Simulation summary

According to DFT-LDA, InC (space group #225) has a bulk modulus of 153 GPa. At the AM05 level, TaReS₂Se₂ (space group #156) (remark: doubtful: it includes the strain energy of another functional's geometry) shows a formation energy of -0.57 eV per atom. At the Stillinger-Weber (force field) level, zinc-blende mercuric telluride (+0.8% uniaxial strain along [110]) (remark: without LO-TO splitting) shows a highest zone-center phonon of 171 cm⁻¹. In experiments on HgTe (zinc blende, F-43m), the highest zone-centre phonon is 116 cm⁻¹ (film, 1.5 K, resonant Raman scattering). According to GGA-PBEsol, MgFeF₄ (space group #65) (-0.75% uniaxial strain along [001]) has a largest spin moment on one atom of 3.576 μB, an energy relative to the unstrained cell of 0.324 meV/atom and a uniaxial stress, positive in tension of -0.680 GPa. According to GGA-PBEsol, Li7Mn4CoO12 (space group C2) (remark: not the ground state) has a magnetic moment of 0.57 μB per atom. At the GW (G0W0@PBE) level, 1T-hafnium diselenide shows a theoretical band gap of 1.03 eV. Experiment gives it a band gap of 1.1 eV. According to GGA-PBEsol, Zn₂SSe (space group #115) has a lattice constant a of 3.888 Å, a lattice constant c of 5.497 Å, a density of 4.831 g/cm³, a mean distance to the nearest neighbour of 2.360 Å, a shortest distance from Zn to its first shell of neighbours of 2.338 Å and a longest distance from Zn to its first shell of neighbours of 2.425 Å. According to GGA-PBEsol, trigonal Te (space group P3121) (remark: without LO-TO splitting) has a highest zone-center phonon of 125 cm⁻¹. Experimentally, it has a highest zone-centre phonon of 142 cm⁻¹ (Raman).